DFT results

formula	symmetry	case	theory	remark	result	expt.
ordered Sn$_{0.375}$Ge$_{0.25}$Si$_{0.375}$	P3m1, no. 156	neutral missing germanium atom (next to 4 Si), relative to the pure elements, supercell of 32 atoms	DFT-LDA	doubtful: it includes the strain energy of another functional's geometry	formation energy 1.63 eV	-
(1 0 1) Sc$_2$HfRu$_3$ surface	P4/mmm, no. 123	t$_{film}$ = 12.1 Å	WC	doubtful: it includes the strain energy of another functional's geometry	surface energy 2.51 J/m²	-
rutile GeO2	P42/mnm	-	DFT (r2SCAN)	-	lattice constant a 4.411 Å; lattice constant c 2.870 Å	a = 4.403, c = 2.866 Å (rutile)
ZrPtGa$_2$	Pnma, no. 62	neutral missing platinum atom, cell size N$_{atoms}$ = 32	DFT (PBEsol)	-	density of states within about 0.4 eV of the Fermi level 0.340 states/eV per atom	-
ZrMoS$_2$Te$_2$	Cm, no. 8	freestanding sheet, 2L	r2SCAN+rVV10	doubtful	work function 5.84 eV	-
CaPdAg	Imma, no. 74	-	DFT (r2SCAN)	-	bulk modulus 83 GPa	-
(1 1 0) In$_6$HgTe$_4$ surface	P$\bar{1}$, no. 2	t$_{film}$ = 8.1 Å	DFT (r2SCAN)	-	surface energy 0.12 J/m²	-
(1 0 0) Cd$_4$MnS$_4$Se surface	I$\bar{4}$, no. 82	t$_{film}$ = 18.3 Å	DFT (r2SCAN)	-	ionization energy 5.63 eV	-
Rb$_2$N$_3$I	P4/mbm, no. 127	germanium-on-nitrogen substitution (5-fold site), 1 in every 12 substituted	TASK	doubtful	computed widest gap near the Fermi level 1.355 eV	-
NbW3Mo2C3	P3m1	Ti substituting for Nb, 1 in 4	DFT-LDA	doubtful: it includes the strain energy of another functional's geometry	substitution energy -0.73 eV	-
Cs$_5$AuAsP	R3m, no. 160	-	hybrid DFT (HSE06)	-	volume 39.7 Å³ per atom	-
BP	Fmm2, no. 42	-	DFT-LDA	-	volume 15.9 Å³ per atom	BP (F-43m): volume 11.68 Å³/atom (diffraction)
HfNb$_6$Mo$_2$	-	(001)-oriented film, ca. 9 Å thick, in the ordered crystal's own setting, outermost Nb sites occupied by Ti	DFT-LDA	-	work function 2.98 eV	-
(10$\bar{1}$0) Hf$_6$ZnSn$_2$ surface	P$\bar{6}$2m, no. 189	t$_{film}$ = 6.6 Å	hybrid DFT (HSE06)	-	density of states within about 0.2 eV of the Fermi level 0.963 states/eV per atom	-
NbRhAl$_2$	Cmmm, no. 65	-	DFT (r2SCAN)	-	bulk modulus 177 GPa	-
AgInSbS$_4$	Imma, no. 74	-	DFT-LDA	-	density of states within about 0.4 eV of the Fermi level 0.314 states/eV per atom	-